Computed values

wurtzite AlN in P63mc, temperature: 300 | Boltzmann equation in r2SCAN | mean lattice thermal conductivity in r2SCAN at 300 K 337.0 W/(m K) | lattice thermal conductivity in its worst direction at 300 K by the Boltzmann equation in r2SCAN 311.84 W/(m K) | ratio of the best direction's lattice thermal conductivity to the worst's at 300 K by the Boltzmann equation in r2SCAN 1.12 | mean width of the phonons, as a share of their frequency, at 300 K by the Boltzmann equation in r2SCAN 0.19 % | share of the lattice thermal conductivity that is tunnelling between modes at 300 K by the Boltzmann equation in r2SCAN 0.03 %; vs measured: thermal conductivity = 2.5 W/(cm K) (wurtzite, single crystal, 300 K)
Be2B2O5 in Imm2, temperature: 300 | Boltzmann equation in r2SCAN | mean lattice thermal conductivity in r2SCAN at 300 K 80.8 W/(m K) | lattice thermal conductivity in its worst direction at 300 K by the Boltzmann equation in r2SCAN 46.08 W/(m K) | ratio of the best direction's lattice thermal conductivity to the worst's at 300 K by the Boltzmann equation in r2SCAN 3.13 | mean width of the phonons, as a share of their frequency, at 300 K by the Boltzmann equation in r2SCAN 0.50 % | share of the lattice thermal conductivity that is tunnelling between modes at 300 K by the Boltzmann equation in r2SCAN 1.00 %
YVO4 (yttrium vanadate) in I4_1/amd, No. 141, temperature: 300 | Boltzmann equation in r2SCAN | mean lattice thermal conductivity in r2SCAN at 300 K 9.2 W/(m K) | lattice thermal conductivity in its worst direction at 300 K by the Boltzmann equation in r2SCAN 8.10 W/(m K) | ratio of the best direction's lattice thermal conductivity to the worst's at 300 K by the Boltzmann equation in r2SCAN 1.42 | mean width of the phonons, as a share of their frequency, at 300 K by the Boltzmann equation in r2SCAN 1.89 % | share of the lattice thermal conductivity that is tunnelling between modes at 300 K by the Boltzmann equation in r2SCAN 4.91 %; vs measured: thermal conductivity = 9.5 W/(m K) (single crystal, along c, undoped, approximate literature average)
Be2 Ca1 N2 in I4/mcm, No. 140, temperature: 300 | Boltzmann equation in r2SCAN | mean lattice thermal conductivity in r2SCAN at 300 K 15.7 W/(m K) | lattice thermal conductivity in its worst direction at 300 K by the Boltzmann equation in r2SCAN 8.09 W/(m K) | ratio of the best direction's lattice thermal conductivity to the worst's at 300 K by the Boltzmann equation in r2SCAN 2.41 | mean width of the phonons, as a share of their frequency, at 300 K by the Boltzmann equation in r2SCAN 1.14 % | share of the lattice thermal conductivity that is tunnelling between modes at 300 K by the Boltzmann equation in r2SCAN 2.94 %
Ni2 O3 Zn1 in P-3m1, No. 164, temperature: 300 | Boltzmann equation in r2SCAN (remark: without scattering by spins) | mean lattice thermal conductivity in r2SCAN at 300 K 13.4 W/(m K) | lattice thermal conductivity in its worst direction at 300 K by the Boltzmann equation in r2SCAN 13.02 W/(m K) | ratio of the best direction's lattice thermal conductivity to the worst's at 300 K by the Boltzmann equation in r2SCAN 1.05
Cs1 In1 Si7 Te12 in P1, No. 1, temperature: 300 | Boltzmann equation in r2SCAN | mean lattice thermal conductivity in r2SCAN at 300 K 0.18 W/(m K) | lattice thermal conductivity in its worst direction at 300 K by the Boltzmann equation in r2SCAN 0.16 W/(m K) | ratio of the best direction's lattice thermal conductivity to the worst's at 300 K by the Boltzmann equation in r2SCAN 1.21 | mean width of the phonons, as a share of their frequency, at 300 K by the Boltzmann equation in r2SCAN 4.98 % | share of the lattice thermal conductivity that is tunnelling between modes at 300 K by the Boltzmann equation in r2SCAN 45.23 %
Ga3 In1 N4 in Pmn2_1, No. 31, temperature: 300 | Boltzmann equation in r2SCAN | mean lattice thermal conductivity in r2SCAN at 300 K 77.5 W/(m K) | lattice thermal conductivity in its worst direction at 300 K by the Boltzmann equation in r2SCAN 68.58 W/(m K) | ratio of the best direction's lattice thermal conductivity to the worst's at 300 K by the Boltzmann equation in r2SCAN 1.24 | mean width of the phonons, as a share of their frequency, at 300 K by the Boltzmann equation in r2SCAN 0.23 % | share of the lattice thermal conductivity that is tunnelling between modes at 300 K by the Boltzmann equation in r2SCAN 0.18 %; vs measured: In0.25Ga0.75N (alloy, P63mc): thermal conductivity = 2.8 W/(m K) (film, 608 nm, 295 K, time-domain thermoreflectance)
CaFe2O4-type BaLa2O4, temperature: 300 | Boltzmann equation in r2SCAN | mean lattice thermal conductivity in r2SCAN at 300 K 1.93 W/(m K) | lattice thermal conductivity in its worst direction at 300 K by the Boltzmann equation in r2SCAN 1.34 W/(m K) | ratio of the best direction's lattice thermal conductivity to the worst's at 300 K by the Boltzmann equation in r2SCAN 2.17 | mean width of the phonons, as a share of their frequency, at 300 K by the Boltzmann equation in r2SCAN 5.00 % | share of the lattice thermal conductivity that is tunnelling between modes at 300 K by the Boltzmann equation in r2SCAN 23.00 %
Zn2SeS in P-4m2, temperature: 300 | Boltzmann equation in r2SCAN | mean lattice thermal conductivity in r2SCAN at 300 K 18.2 W/(m K) | lattice thermal conductivity in its worst direction at 300 K by the Boltzmann equation in r2SCAN 16.88 W/(m K) | ratio of the best direction's lattice thermal conductivity to the worst's at 300 K by the Boltzmann equation in r2SCAN 1.12 | mean width of the phonons, as a share of their frequency, at 300 K by the Boltzmann equation in r2SCAN 1.36 % | share of the lattice thermal conductivity that is tunnelling between modes at 300 K by the Boltzmann equation in r2SCAN 0.39 %
Pd1 Pt4 S5 in Cccm, No. 66, temperature: 300 | Boltzmann equation in r2SCAN | mean lattice thermal conductivity in r2SCAN at 300 K 40.7 W/(m K) | lattice thermal conductivity in its worst direction at 300 K by the Boltzmann equation in r2SCAN 32.07 W/(m K) | ratio of the best direction's lattice thermal conductivity to the worst's at 300 K by the Boltzmann equation in r2SCAN 1.41 | mean width of the phonons, as a share of their frequency, at 300 K by the Boltzmann equation in r2SCAN 0.30 % | share of the lattice thermal conductivity that is tunnelling between modes at 300 K by the Boltzmann equation in r2SCAN 1.00 %
K4 Mg1 P14 in P1, No. 1, temperature: 300 | Boltzmann equation in r2SCAN | mean lattice thermal conductivity in r2SCAN at 300 K 0.31 W/(m K) | lattice thermal conductivity in its worst direction at 300 K by the Boltzmann equation in r2SCAN 0.27 W/(m K) | ratio of the best direction's lattice thermal conductivity to the worst's at 300 K by the Boltzmann equation in r2SCAN 1.42 | mean width of the phonons, as a share of their frequency, at 300 K by the Boltzmann equation in r2SCAN 6.44 % | share of the lattice thermal conductivity that is tunnelling between modes at 300 K by the Boltzmann equation in r2SCAN 49.96 %
Br2 Cl4 Cs2 Sn1 in I4/mmm, No. 139, temperature: 300 | Boltzmann equation in r2SCAN | mean lattice thermal conductivity in r2SCAN at 300 K 0.39 W/(m K) | ratio of the best direction's lattice thermal conductivity to the worst's at 300 K by the Boltzmann equation in r2SCAN 1.19 | mean width of the phonons, as a share of their frequency, at 300 K by the Boltzmann equation in r2SCAN 6.69 % | share of the lattice thermal conductivity that is tunnelling between modes at 300 K by the Boltzmann equation in r2SCAN 21.30 %
Mg2 S1 Se1 in R3m, No. 160, temperature: 300 | Boltzmann equation in r2SCAN | mean lattice thermal conductivity in r2SCAN at 300 K 20.3 W/(m K) | lattice thermal conductivity in its worst direction at 300 K by the Boltzmann equation in r2SCAN 15.39 W/(m K) | ratio of the best direction's lattice thermal conductivity to the worst's at 300 K by the Boltzmann equation in r2SCAN 1.48 | mean width of the phonons, as a share of their frequency, at 300 K by the Boltzmann equation in r2SCAN 0.71 % | share of the lattice thermal conductivity that is tunnelling between modes at 300 K by the Boltzmann equation in r2SCAN 0.41 %
Ga1 N1 O2 Zn2 in Cmc2_1, No. 36, temperature: 300 | Boltzmann equation in r2SCAN | mean lattice thermal conductivity in r2SCAN at 300 K 34.9 W/(m K) | lattice thermal conductivity in its worst direction at 300 K by the Boltzmann equation in r2SCAN 24.88 W/(m K) | ratio of the best direction's lattice thermal conductivity to the worst's at 300 K by the Boltzmann equation in r2SCAN 1.64 | mean width of the phonons, as a share of their frequency, at 300 K by the Boltzmann equation in r2SCAN 0.79 % | share of the lattice thermal conductivity that is tunnelling between modes at 300 K by the Boltzmann equation in r2SCAN 0.75 %
delafossite CuGaO2 in R-3m, temperature: 300 | Boltzmann equation in r2SCAN | mean lattice thermal conductivity in r2SCAN at 300 K 29.5 W/(m K) | lattice thermal conductivity in its worst direction at 300 K by the Boltzmann equation in r2SCAN 23.28 W/(m K) | ratio of the best direction's lattice thermal conductivity to the worst's at 300 K by the Boltzmann equation in r2SCAN 1.80 | mean width of the phonons, as a share of their frequency, at 300 K by the Boltzmann equation in r2SCAN 1.70 % | share of the lattice thermal conductivity that is tunnelling between modes at 300 K by the Boltzmann equation in r2SCAN 0.48 %
LuVIr2Sb2 in I-42d, temperature: 300 | Boltzmann equation in r2SCAN | mean lattice thermal conductivity in r2SCAN at 300 K 6.3 W/(m K) | lattice thermal conductivity in its worst direction at 300 K by the Boltzmann equation in r2SCAN 5.80 W/(m K) | ratio of the best direction's lattice thermal conductivity to the worst's at 300 K by the Boltzmann equation in r2SCAN 1.14 | mean width of the phonons, as a share of their frequency, at 300 K by the Boltzmann equation in r2SCAN 0.72 % | share of the lattice thermal conductivity that is tunnelling between modes at 300 K by the Boltzmann equation in r2SCAN 2.43 %
Mg2MoO4 in Fd-3m, temperature: 300 | Boltzmann equation in r2SCAN (remark: without scattering by spins) | mean lattice thermal conductivity in r2SCAN at 300 K 12.8 W/(m K) | lattice thermal conductivity in its worst direction at 300 K by the Boltzmann equation in r2SCAN 12.78 W/(m K) | ratio of the best direction's lattice thermal conductivity to the worst's at 300 K by the Boltzmann equation in r2SCAN 1.00
N3 Th1 V1 in C2/c, No. 15, temperature: 300 | Boltzmann equation in r2SCAN | mean lattice thermal conductivity in r2SCAN at 300 K 3.7 W/(m K) | lattice thermal conductivity in its worst direction at 300 K by the Boltzmann equation in r2SCAN 2.85 W/(m K) | ratio of the best direction's lattice thermal conductivity to the worst's at 300 K by the Boltzmann equation in r2SCAN 1.87 | mean width of the phonons, as a share of their frequency, at 300 K by the Boltzmann equation in r2SCAN 2.11 % | share of the lattice thermal conductivity that is tunnelling between modes at 300 K by the Boltzmann equation in r2SCAN 9.57 %
zincblende magnesium selenide, temperature: 300 | Boltzmann equation in r2SCAN | mean lattice thermal conductivity in r2SCAN at 300 K 26.8 W/(m K) | lattice thermal conductivity in its worst direction at 300 K by the Boltzmann equation in r2SCAN 26.85 W/(m K) | ratio of the best direction's lattice thermal conductivity to the worst's at 300 K by the Boltzmann equation in r2SCAN 1.00 | mean width of the phonons, as a share of their frequency, at 300 K by the Boltzmann equation in r2SCAN 0.75 % | share of the lattice thermal conductivity that is tunnelling between modes at 300 K by the Boltzmann equation in r2SCAN 0.65 %
InCrO3 in R-3, temperature: 300 | Boltzmann equation in r2SCAN (remark: without scattering by spins) | mean lattice thermal conductivity in r2SCAN at 300 K 15.3 W/(m K) | lattice thermal conductivity in its worst direction at 300 K by the Boltzmann equation in r2SCAN 14.95 W/(m K) | ratio of the best direction's lattice thermal conductivity to the worst's at 300 K by the Boltzmann equation in r2SCAN 1.08
As1 Ge1 O6 Sc1 in P312, No. 149, temperature: 300 | Boltzmann equation in r2SCAN | mean lattice thermal conductivity in r2SCAN at 300 K 17.0 W/(m K) | lattice thermal conductivity in its worst direction at 300 K by the Boltzmann equation in r2SCAN 12.74 W/(m K) | ratio of the best direction's lattice thermal conductivity to the worst's at 300 K by the Boltzmann equation in r2SCAN 1.50 | mean width of the phonons, as a share of their frequency, at 300 K by the Boltzmann equation in r2SCAN 0.96 % | share of the lattice thermal conductivity that is tunnelling between modes at 300 K by the Boltzmann equation in r2SCAN 1.69 %
penroseite (nickel diselenide), temperature: 300 | Boltzmann equation in r2SCAN (remark: without scattering by spins) | mean lattice thermal conductivity in r2SCAN at 300 K 9.23 W/(m K) | lattice thermal conductivity in its worst direction at 300 K by the Boltzmann equation in r2SCAN 9.23 W/(m K) | ratio of the best direction's lattice thermal conductivity to the worst's at 300 K by the Boltzmann equation in r2SCAN 1.00
Ba1 Ho2 O5 Pd1 in P4/mbm, No. 127, temperature: 300 | Boltzmann equation in r2SCAN | mean lattice thermal conductivity in r2SCAN at 300 K 3.16 W/(m K) | lattice thermal conductivity in its worst direction at 300 K by the Boltzmann equation in r2SCAN 2.83 W/(m K) | ratio of the best direction's lattice thermal conductivity to the worst's at 300 K by the Boltzmann equation in r2SCAN 1.35 | mean width of the phonons, as a share of their frequency, in r2SCAN at 300 K 3.2 % | share of the lattice thermal conductivity that is tunnelling between modes at 300 K by the Boltzmann equation in r2SCAN 15.00 %
Cs2Hg2ZnSnSb4 in C222, temperature: 300 | Boltzmann equation in r2SCAN | mean lattice thermal conductivity in r2SCAN at 300 K 0.26 W/(m K) | lattice thermal conductivity in its worst direction at 300 K by the Boltzmann equation in r2SCAN 0.13 W/(m K) | ratio of the best direction's lattice thermal conductivity to the worst's at 300 K by the Boltzmann equation in r2SCAN 2.71 | mean width of the phonons, as a share of their frequency, at 300 K by the Boltzmann equation in r2SCAN 5.76 % | share of the lattice thermal conductivity that is tunnelling between modes at 300 K by the Boltzmann equation in r2SCAN 30.18 %
Be2GeO4 in Pc, temperature: 300 | Boltzmann equation in r2SCAN | mean lattice thermal conductivity in r2SCAN at 300 K 51.5 W/(m K) | lattice thermal conductivity in its worst direction at 300 K by the Boltzmann equation in r2SCAN 42.76 W/(m K) | ratio of the best direction's lattice thermal conductivity to the worst's at 300 K by the Boltzmann equation in r2SCAN 1.41 | mean width of the phonons, as a share of their frequency, at 300 K by the Boltzmann equation in r2SCAN 0.40 % | share of the lattice thermal conductivity that is tunnelling between modes at 300 K by the Boltzmann equation in r2SCAN 0.00 %
Ge3 Mn1 O8 in Cmmm, No. 65, temperature: 300 | Boltzmann equation in r2SCAN (remark: without scattering by spins) | mean lattice thermal conductivity in r2SCAN at 300 K 40.1 W/(m K) | lattice thermal conductivity in its worst direction at 300 K by the Boltzmann equation in r2SCAN 32.31 W/(m K) | ratio of the best direction's lattice thermal conductivity to the worst's at 300 K by the Boltzmann equation in r2SCAN 1.61
Be3 O4 Sr1 in P-62c, No. 190, temperature: 300 | Boltzmann equation in r2SCAN | mean lattice thermal conductivity in r2SCAN at 300 K 9.2 W/(m K) | lattice thermal conductivity in its worst direction at 300 K by the Boltzmann equation in r2SCAN 8.90 W/(m K) | ratio of the best direction's lattice thermal conductivity to the worst's at 300 K by the Boltzmann equation in r2SCAN 1.05 | mean width of the phonons, as a share of their frequency, at 300 K by the Boltzmann equation in r2SCAN 1.80 % | share of the lattice thermal conductivity that is tunnelling between modes at 300 K by the Boltzmann equation in r2SCAN 5.00 %
calcite lutetium orthoborate, temperature: 300 | Boltzmann equation in r2SCAN | mean lattice thermal conductivity in r2SCAN at 300 K 8.9 W/(m K) | lattice thermal conductivity in its worst direction at 300 K by the Boltzmann equation in r2SCAN 8.60 W/(m K) | ratio of the best direction's lattice thermal conductivity to the worst's at 300 K by the Boltzmann equation in r2SCAN 1.09 | mean width of the phonons, as a share of their frequency, at 300 K by the Boltzmann equation in r2SCAN 1.65 % | share of the lattice thermal conductivity that is tunnelling between modes at 300 K by the Boltzmann equation in r2SCAN 2.55 %
BiAs3O6 in P213, temperature: 300 | Boltzmann equation in r2SCAN | mean lattice thermal conductivity in r2SCAN at 300 K 0.38 W/(m K) | lattice thermal conductivity in its worst direction at 300 K by the Boltzmann equation in r2SCAN 0.38 W/(m K) | ratio of the best direction's lattice thermal conductivity to the worst's at 300 K by the Boltzmann equation in r2SCAN 1.00 | mean width of the phonons, as a share of their frequency, at 300 K by the Boltzmann equation in r2SCAN 4.42 % | share of the lattice thermal conductivity that is tunnelling between modes at 300 K by the Boltzmann equation in r2SCAN 61.34 %
Ge2IrO6 in P42/mnm, temperature: 300 | Boltzmann equation in r2SCAN (remark: without scattering by spins) | mean lattice thermal conductivity in r2SCAN at 300 K 32.9 W/(m K) | lattice thermal conductivity in its worst direction at 300 K by the Boltzmann equation in r2SCAN 30.03 W/(m K) | ratio of the best direction's lattice thermal conductivity to the worst's at 300 K by the Boltzmann equation in r2SCAN 1.28
Mg5 O8 Sc2 in I4/mmm, No. 139, temperature: 300 | Boltzmann equation in r2SCAN | mean lattice thermal conductivity in r2SCAN at 300 K 10.6 W/(m K) | lattice thermal conductivity in its worst direction at 300 K by the Boltzmann equation in r2SCAN 10.07 W/(m K) | ratio of the best direction's lattice thermal conductivity to the worst's at 300 K by the Boltzmann equation in r2SCAN 1.08 | mean width of the phonons, as a share of their frequency, at 300 K by the Boltzmann equation in r2SCAN 1.66 % | share of the lattice thermal conductivity that is tunnelling between modes at 300 K by the Boltzmann equation in r2SCAN 6.93 %
NiPtO3 in R3c, temperature: 300 | Boltzmann equation in r2SCAN (remark: without scattering by spins) | mean lattice thermal conductivity in r2SCAN at 300 K 41.0 W/(m K) | lattice thermal conductivity in its worst direction at 300 K by the Boltzmann equation in r2SCAN 39.18 W/(m K) | ratio of the best direction's lattice thermal conductivity to the worst's at 300 K by the Boltzmann equation in r2SCAN 1.14